Compound  Space group  System  experimental value  Functional  Remark  Result
Fe14CoNi  Pm-3m, #221  -  -  GGA-PBE  -  ΔEf 0.0 eV atom⁻¹
Y4Ni3O10  I4/mmm, #139  -  -  r2SCAN meta-GGA  -  magnetic moment per atom 0.2 μB/atom
VN  F-43m, #216  -  VN (Fm-3m): volume = 8.79 Å³/atom (diffraction)  DFT-LDA  -  cell volume per atom 10 Å³ per atom
ordered Zr1.5Ti0.5O3Te  Pm, #6  -  -  GGA-PBE  -  cell volume per atom 17 Å³ per atom
MgInB2C2  Pmm2, #25  -  -  GGA-PBEsol  -  lattice parameter a 2.649 Å; cell parameter along the b axis 5.291 Å; lattice parameter c 4.977 Å; D_calc 4.399 g cm⁻³; average nearest-neighbour interatomic distance 1.909 Å
LaAlO3  Cmcm, #63  -  LaAlO3 (perovskite, R-3c): formation enthalpy = -1801.6 kJ/mol, or -3.7345 eV/atom (298 K)  DFT-LDA  doubtful: it includes the strain energy of another functional's geometry  ΔEf -3.5 eV atom⁻¹
Mg2AlVO6  Cc, #9  -  -  GGA-PBE  -  ΔEf -2.7 eV atom⁻¹
Cd3SSe2  Imm2  -  -  DFT-LDA  -  CBM effective mass 0.05 m_0
ordered W0.5Mo0.5Te2  -  2D form  -  GGA-PBEsol  -  average in-plane Young's modulus of the sheet 91.48 N/m
In3GaO6  R32  +1.5% biaxial strain in the (10-10) plane  -  GGA-PBEsol  -  lattice parameter a 5.359 Å; lattice parameter c 28.96 Å; D_calc 6.959 g cm⁻³; average nearest-neighbour interatomic distance 2.058 Å; minimum first-shell coordination distance d_min of In 2.108 Å; d_max from In to its first coordination shell 2.326 Å
Hg3S2Se  P3m1, #156  at 4 gigapascals  -  Stillinger-Weber (force field)  -  cell volume per atom 25 Å³ per atom
ZrTi6PtSi8  Pm  -  -  r2SCAN meta-GGA  -  ΔEf -0.7 eV atom⁻¹
ZnTe  F-43m, #216  +3% biaxial (001) strain at constant perpendicular cell length  unstrained ZnTe (F-43m): band gap = 2.26 eV (bulk)  GW (G0W0@PBEsol)  -  calculated lowest direct band-gap energy E_dir 1.817 eV
SnSi5Ge6  Cm, #8  -  -  MACE-MPA-0 (machine-learned potential)  -  cell volume per atom 23 Å³ per atom
ferrite (Fe)  -  -  shear modulus = 81.4 GPa (α), Young's modulus = 211 GPa (bcc), C11 = 237 GPa (bcc, 250 K)  AM05  -  density of states N(E) averaged over approximately EF ± 0.2 eV 0.933 states/eV per atom; ⟨vF⟩ 4.130 10⁵ m/s; DOS spin polarization near EF 46.75 %; isotropic shear modulus μ (Hill approximation) 95.77 GPa; Young's modulus E in the Hill approximation 249.0 GPa; elastic tensor component C11 298.7 GPa
MnFePt6  P4/mmm, #123  using the MnFeNi6 cell parameters  -  GGA-PBE  doubtful  magnetic moment per atom 0.9 μB/atom